{"formula": "B1 yttrium monosulfide", "xc": "r²SCAN", "lattice constant a [Å]": 5.524, "expt.": "a = 5.466 Å (NaCl type)"}
{"formula": "monoclinic ordered Hf0.5Ti0.5Te2", "sg": "P2/m", "xc": "r²SCAN+D3(BJ)", "lattice constant a [Å]": 6.643, "lattice constant b [Å]": 3.876, "lattice constant c [Å]": 6.718, "density [g/cm³]": 7.072, "mean distance to the nearest neighbour [Å]": 2.801, "mean distance from Hf to its 6 nearest neighbours [Å]": 2.854, "expt.": "c = 6.578 Å (X-ray diffraction, on the paper's own axes)"}
{"formula": "orthorhombic Sc2TiO5", "sg": "Cmc21", "case": "point defect Hf_Sc (site 1 of 2), 1 in every 12 substituted", "xc": "r²SCAN", "lattice constant a [Å]": 3.856, "lattice constant b [Å]": 10.15, "lattice constant c [Å]": 10.27, "mean distance from the doped site to its 6 nearest neighbours [Å]": 2.080, "change in volume per atom [%]": 0.670}
{"formula": "monoclinic ScCu2InO4", "sg": "C2/m", "case": "point defect Ni_Cu (site 2 of 3), 1 in every 8 substituted", "xc": "r²SCAN", "lattice constant a [Å]": 11.60, "lattice constant b [Å]": 3.260, "lattice constant c [Å]": 11.33, "mean distance from the doped site to its 2 nearest neighbours [Å]": 1.811, "change in volume per atom [%]": 0.035}
{"formula": "monoclinic In2Ga3P3As2", "sg": "Cm", "case": "point defect Mg_Ga (site 2 of 3), 1 in every 9 substituted", "xc": "r²SCAN", "lattice constant a [Å]": 7.018, "lattice constant b [Å]": 4.056, "lattice constant c [Å]": 16.76, "mean distance from the doped site to its 4 nearest neighbours [Å]": 2.543, "change in volume per atom [%]": 0.853}
{"formula": "ZrNb2Mo2", "case": "film, in (001) orientation,, ca. 9 Å thick, in the ordered crystal's own setting", "xc": "GGA-PBEsol", "lattice constant a [Å]": 3.242, "lattice constant b [Å]": 22.80, "mean distance to the nearest neighbour [Å]": 2.703, "height between the outermost atoms [Å]": 7.062}
{"formula": "MoMnFeAl", "sg": "P4mm", "case": "Cu substituting for Mn, 1 in 8", "xc": "r²SCAN", "lattice constant a [Å]": 2.926, "lattice constant c [Å]": 5.820, "mean distance from the doped site to its 14 nearest neighbours [Å]": 2.718, "change in volume per atom [%]": 0.271}
{"formula": "tetragonal Ag3Cu2", "sg": "I4/mmm", "xc": "r²SCAN", "lattice constant a [Å]": 2.823, "lattice constant c [Å]": 18.77}
{"formula": "Co2Pd2Ni5", "case": "film, in (100) orientation,, ca. 10 Å thick, in the ordered crystal's own setting", "xc": "GGA-PBEsol", "lattice constant a [Å]": 3.551, "lattice constant b [Å]": 5.658, "mean distance to the nearest neighbour [Å]": 2.416, "height between the outermost atoms [Å]": 9.463}
{"formula": "Pd5AuAl6", "sg": "P2/m", "case": "Ag substituting for Pd (site 2 of 3), 1 in 20", "xc": "r²SCAN", "lattice constant a [Å]": 4.350, "lattice constant b [Å]": 6.141, "lattice constant c [Å]": 6.873, "mean distance from the doped site to its 8 nearest neighbours [Å]": 2.703, "change in volume per atom [%]": 0.468}
{"formula": "V3W3Mo2", "sg": "Immm", "xc": "r²SCAN", "lattice constant a [Å]": 3.092, "lattice constant b [Å]": 4.378, "lattice constant c [Å]": 17.41, "density [g/cm³]": 12.63, "mean distance to the nearest neighbour [Å]": 2.655, "shortest distance between two atoms [Å]": 2.647}
{"formula": "1T-hafnium disulfide", "case": "point defect Pd_Hf, 1 in every 9 substituted", "xc": "r²SCAN+rVV10", "lattice constant a [Å]": 3.606, "lattice constant c [Å]": 5.871, "mean distance from the doped site to its 6 nearest neighbours [Å]": 2.439, "change in volume per atom [%]": -1.491}
{"formula": "orthorhombic Zr2WMoS8", "sg": "Pmm2", "xc": "r²SCAN+D3(BJ)", "lattice constant a [Å]": 3.329, "lattice constant b [Å]": 12.23, "lattice constant c [Å]": 5.898}
{"formula": "tetragonal Au4Ag", "sg": "I4/mmm", "xc": "r²SCAN", "remark": "doubtful: the k-mesh, or the interpolation on it, may be too coarse", "lattice constant a [Å]": 2.890, "lattice constant c [Å]": 20.90}
{"formula": "Fe3Pt", "sg": "Pm-3n", "case": "Ni substituting for Pt, 1 in 8", "xc": "GGA-PBEsol", "lattice constant a [Å]": 4.634, "mean distance from the doped site to its 12 nearest neighbours [Å]": 2.526, "change in volume per atom [%]": -1.386}
{"formula": "Mg2Pd2Ga3", "case": "film, in (001) orientation,, ca. 12 Å thick, in the ordered crystal's own setting", "xc": "GGA-PBEsol", "lattice constant a [Å]": 4.077, "lattice constant b [Å]": 9.301, "mean distance to the nearest neighbour [Å]": 2.561, "height between the outermost atoms [Å]": 11.31}
{"formula": "orthorhombic AgCu2PS4", "sg": "Pmn21", "case": "point defect Hf_Cu, 25% Hf-doped", "xc": "GGA-PBEsol", "lattice constant a [Å]": 7.709, "lattice constant b [Å]": 6.676, "lattice constant c [Å]": 6.025, "mean distance from the doped site to its 4 nearest neighbours [Å]": 2.430, "change in volume per atom [%]": 5.377}
{"formula": "monoclinic ordered Sn0.1875Si0.3125Ge0.5", "sg": "Pm", "case": "point defect Sb_Sn (site 1 of 3), 1 in every 6 substituted", "xc": "r²SCAN", "lattice constant a [Å]": 7.062, "lattice constant b [Å]": 4.072, "lattice constant c [Å]": 13.58, "mean distance from the doped site to its 4 nearest neighbours [Å]": 2.657, "change in volume per atom [%]": 0.423}
{"formula": "hexagonal Ti2Si3", "sg": "P63/mmc", "case": "point defect Zr_Ti, 1 in every 16 substituted", "xc": "r²SCAN", "lattice constant a [Å]": 3.584, "lattice constant c [Å]": 15.00, "mean distance from the doped site to its 7 nearest neighbours [Å]": 2.717, "change in volume per atom [%]": 0.835}
{"formula": "Sc4Zn3Si", "sg": "R-3m", "xc": "r²SCAN", "lattice constant a [Å]": 4.677, "lattice constant c [Å]": 22.97, "density [g/cm³]": 4.626, "mean distance to the nearest neighbour [Å]": 2.813, "shortest distance between two atoms [Å]": 2.774}
{"formula": "NaCl-type barium oxide", "xc": "GGA-PBEsol", "lattice constant a [Å]": 5.489, "expt.": "a = 5.539 Å"}
{"formula": "KLiMgO2", "sg": "C2/m", "xc": "r²SCAN", "lattice constant a [Å]": 10.81, "lattice constant b [Å]": 3.348, "lattice constant c [Å]": 8.258}
{"formula": "tetragonal HfZrMoZn", "sg": "P4mm", "case": "point defect Ti_Zr, 1 in every 8 substituted", "xc": "r²SCAN", "lattice constant a [Å]": 3.379, "lattice constant c [Å]": 6.385, "mean distance from the doped site to its 14 nearest neighbours [Å]": 3.031, "change in volume per atom [%]": -0.990}
{"formula": "ZnIn8", "case": "(100) film, about 10 Å thick ({110} on the underlying cubic axes)", "xc": "GGA-PBEsol", "lattice constant a [Å]": 4.471, "lattice constant b [Å]": 9.841, "mean distance to the nearest neighbour [Å]": 3.051, "height between the outermost atoms [Å]": 8.332}